Calculated properties

GaCdZr₆ [Pm3̄, #200] by WC (remark: doubtful: it includes the strain energy of another functional's geometry) → energy of formation -0.2 eV/atom
SnGa₂MgN₄ [Pmm2, #25] by HISS → theoretical band gap 2.6 eV
SrRhGe3 [I4mm], at 5 GPa by SevenNet-0 (machine-learned potential) (remark: without LO-TO splitting) → top optical phonon 230 cm-1
rock-salt lead selenide, uniaxial [111] strain of -2.4% by GGA-PBEsol → lowest optical phonon at the zone centre (negative if imaginary) 51.59 cm⁻¹
Al₂GaInAs₂Sb₂ [P2, #3] by r²SCAN (remark: doubtful) → mean electron mass 0.15 m_e
SrPt5 [P6/mmm], -1.2% biaxial strain in the (10-10) plane by r²SCAN → volume 18 Å³/atom; vs observed: unstrained SrPt5 (P6/mmm): volume 18.35 Å³/atom (diffraction)
Be₂FrBO₃F₂ [R32, #155] by r²SCAN → lattice constant a 4.464 Å, lattice constant c 22.03 Å, density 4.427 g/cm³, mean distance to the nearest neighbour 1.629 Å
CoNiW2P4 [P-3m1] by r²SCAN → resistivity from phonons at 300 K (in the basal plane) 32.83 μΩ cm, resistivity from phonons at 300 K (along c) 36.04 μΩ cm, electron-phonon coupling constant λ 0.364, electrons' mean free path at 300 K 6.639 nm